First-principles data

According to rev-vdW-DF2, ordered ScSbSe1.5Te1.5 (Pm) (at 2 GPa) has a computed band gap of 0.32 eV.
According to hybrid DFT (HSE06), ordered In0.5Al0.5As0.5Sb0.5 (Pmmn) has a computed band gap of 0.00 eV.
At the hybrid DFT (HSE06) level, Rb2TiClBr5 (I4mm) shows a computed band gap of 2.74 eV.
According to DFT-PBEsol, Fe3Ir8 intermetallic (C2/m) has a computed band gap of 0.00 eV.
At the DFT (r2SCAN) level, Ni2In3 intermetallic (P-3m1) (-1.2% uniaxial strain along [0001]) shows a computed band gap of 0.00 eV.
At the hybrid DFT (HSE06) level, ordered ZnSn0.5Si0.5O3 (R3) shows a computed band gap of 4.08 eV.
According to GW (G0W0@PBEsol), gold vanadium fluoride (AuVF6) (R-3) has a computed band gap of 2.46 eV.
According to hybrid DFT (HSE06), Ir3Pt4 intermetallic (Imm2) has a computed band gap of 0.00 eV.
According to rVV10, C9F5N (P-1) has a computed band gap of 2.41 eV.
At the DD-r2SCANH level, lithium oxide (LiO) (Cmce) shows a computed band gap of 7.71 eV. As measured, LiO (P63/mmc) has an optical gap of 3.0 eV (powder, 295 K, UV/Vis diffuse reflectance).
According to PBEsol+SOC, MgGeAs2 (I-42d) (at 0.5 GPa) has a computed band gap of 0.69 eV.
According to hybrid DFT (HSE06), Ti3Pd5 intermetallic (P4/mmm) (+2.4% uniaxial strain along [100], other dimensions held) has a computed band gap of 0.00 eV.
According to hybrid DFT (HSE06), yttrium iron carbide (YFe2C2) (I4/mmm) has a computed band gap of 0.00 eV.
According to DFT (LDA), scandium sulfide (Sc2S3) (Fddd) (at 1 GPa) has a computed band gap of 0.82 eV. Experiment gives Sc2S3 (Fddd) at ambient pressure a band gap of 2.8 eV.
At the DFT (r2SCAN) level, Pt12Ag3Sn intermetallic (P4/mmm) shows a computed band gap of 0.00 eV.
At the mBEEF level, mercury sulfide (HgS) (Pm-3m) (on the lattice of PbS) shows a computed band gap of 0.00 eV. Experimentally, unstrained HgS (α (trigonal)) has a band gap of 2.0 eV.